DFT results

Formula, Symmetry, Case, experimental value, Method, Remark, Result
ordered AlP0.5As0.5, No. 115, "+1.5% shear, axes [001] and [110]", -, DFT-PBE, -, wavenumber of the lowest-lying optical phonon at the Brillouin zone centre (negative if imaginary) 87.38 1/cm; ε_∞ (isotropic average) 8.835
TiSn2S3Se3, No. 156, +1.6% biaxial strain parallel to (0001), -, PBE+D3(BJ), -, computed bandgap 0.24 eV
MnAg, No. 166, -, -, PET-OMat-S (machine-learned potential), not the ground state, VRH shear modulus G 32.57 GPa; Young's modulus E in the Hill approximation 86.27 GPa; single-crystal elastic constant C11 117.8 GPa; single-crystal elastic constant C12 52.75 GPa; single-crystal elastic constant C13 57.33 GPa; single-crystal elastic constant C33 180.5 GPa
Hf2SnTiO8, No. 121, -, -, MACE-MPA-0+D3(BJ) (machine-learned potential), -, atomic volume 10.9 A^3/atom
wurtzite gallium arsenide, No. 186, -2% biaxial strain parallel to (10-10), -, DFT-PBE, -, E_strained − E_unstrained 8.604 meV/atom; half-trace of the in-plane stress tensor (compression negative) -2.918 GPa
Zn5HgS3Te3, No. 156, keeping the Cd5HgS3Te3 lattice, -, DFT-r2SCAN, -, mean nearest-neighbour (NN) spacing 2.618 Å; Zn-site bond length averaged over the 4 nearest neighbours 2.697 Å
SrCaGe, No. 62, -, volume = 30.77 Å³/atom (diffraction), DFT-PBEsol, -, atomic volume 29.7 A^3/atom
W2MoS6, -, 2D form, -, GLLB-SC, -, harmonic average of the effective mass of holes over crystal directions 0.451 m_e
In2AlAsSb2, No. 8, -, -, DFT-PBEsol, -, E_form -0.14 eV/atom
TiTaAl2, Cmmm, -, -, DFT-PBEsol, without LO-TO splitting, highest-frequency Γ mode without LO–TO splitting 337 1/cm
zinc blende cadmium sulfide, -, -, "band gap = 2.53 eV (zincblende, 300 K, direct)", GW (G₀W₀@PBE), -, computed bandgap 1.95 eV
ordered Sn0.5Ge0.5O2, No. 30, -3% biaxial strain parallel to (001), -, revTPSS, -, average electron effective mass 0.21 m_e